* GdNi<sub>3</sub>(0001) (space group R-3m, no. 166): r²SCAN E<sub>surf</sub> 1.55 J/m2
* MoOF3 (space group Cmcm), (100) surface: HSE06, as a correction to r²SCAN+rVV10 (remark: the crystal distorts in a learned potential) HSE06 ionisation potential (IP) for the lowest-energy facet 7.58 eV, depth of the HSE06 conduction band minimum below the vacuum level 6.70 eV
* Ca2YSbO6 (space group P21/c): r²SCAN net magnetic moment μ 0.00 μB per atom
* zinc-blende GaAs, start: r²SCAN: GW (G0W0 from r²SCAN) calculated energy gap 1.47 eV; vs measured: band gap 1.42 eV (zincblende, 298 K)
* Ag2Bi4Te7 (space group R-3m), neutral Bi vacancy, Bi-rich: r²SCAN+rVV10 E<sub>f</sub> 0.14 eV
* CdZn2Se3 (space group Cc), Ag on Zn's site: the study of a defect (r²SCAN+rVV10, against HSE06's band edges, with one trapped carrier's self-interaction removed) defect formation energy (DFE) with E<sub>F</sub> at the center of the band gap, under defect-favoring growth conditions 0.44 eV, E<sub>form</sub> (lowest-energy defect site, midgap E<sub>F</sub>, growth conditions favouring the defect) 0.44 eV
* CaAlSiH (space group P3m1, no. 156): r²SCAN compression modulus 58 GPa
* NiSn24Ge7Te32 (space group R3m): r²SCAN+rVV10 mean atomic volume 31.0 Å3/atom
* Y<sub>7</sub>MnIn<sub>8</sub>Te<sub>16</sub> (space group R-3m, no. 166): HSEsol highest magnetic moment on any atom 4.58 Bohr magnetons, magnetization 0.05 T
* Sr<sub>2</sub>MgWO<sub>6</sub> (space group I4/m, no. 87): r²SCAN+rVV10 ε<sub>STH</sub> − ε<sub>VBM</sub> 1.80 eV, hole self-trapping energy 0.537 eV
* SrZnAl(101) (space group Pnma, no. 62): r²SCAN E<sub>surf</sub> 0.52 J/m2
* Ag<sub>2</sub>HgSiSeS<sub>3</sub> (space group Cm, no. 8): HSE06 valence band complexity factor N<sub>v</sub>*K* from HSE06 3.3, HSE06 hole effective mass along the lightest direction 0.53 mₑ, largest principal hole effective mass (HSE06) 12.98 mₑ, smallest HSE06 direct gap between the top two valence bands near the band edge 0.06 eV, assured valence-band Fermi surface complexity factor N<sub>v</sub>*K* from HSE06 2.5, assured m*<sub>DOS</sub>,h (HSE06) 1.81 mₑ
* Ca<sub>3</sub>Ni<sub>3</sub>Ga<sub>8</sub> (space group Immm, no. 71): r²SCAN formation enthalpy -0.47 eV atom⁻¹
* LaAuSb (space group P6<sub>3</sub>/mmc, no. 194): r²SCAN net magnetic moment μ 0.00 μB per atom
* Ir<sub>2</sub>SnSb(110) (space group Pmc2<sub>1</sub>, no. 26): r²SCAN+rVV10 E<sub>surf</sub> 1.59 J/m2
* Rb2Pb2Ge2O7 (space group P-3m1): r²SCAN+rVV10 mean atomic volume 18.1 Å3/atom
* InAl<sub>2</sub>N<sub>3</sub>(010) (space group Cmc2<sub>1</sub>, no. 36): r²SCAN+rVV10 ionization energy 5.59 eV
* Mg<sub>2</sub>SeS (space group P-4m2, no. 115): a hybrid's calculation of manganese's light (HSE06 ΔSCF on r²SCAN+U's structure, scaled to measurement) luminescence energy of divalent manganese 2.207 eV
* Cd<sub>2</sub>TeS (space group I-42d, no. 122): r²SCAN+rVV10 elastic shear modulus 15 GPa, elastic modulus 41 GPa
* Cu<sub>3</sub>Nb<sub>2</sub>O<sub>8</sub>(010) (space group P-1, no. 2): r²SCAN E<sub>surf</sub> 0.89 J/m2
* AgSbTe (space group Pnma, no. 62): r²SCAN+rVV10 elastic shear modulus 9 GPa, elastic modulus 26 GPa
* Hf<sub>2</sub>Be<sub>2</sub>Ga(211) (space group P4/mbm, no. 127): r²SCAN E<sub>surf</sub> 2.31 J/m2
* YCu<sub>6</sub>In<sub>6</sub> (space group Immm, no. 71): r²SCAN mean atomic volume 17.4 Å3/atom
* AgIn<sub>31</sub>Te<sub>16</sub>Se<sub>32</sub> (space group Cm, no. 8): r²SCAN+rVV10 elastic shear modulus 11 GPa, elastic modulus 27 GPa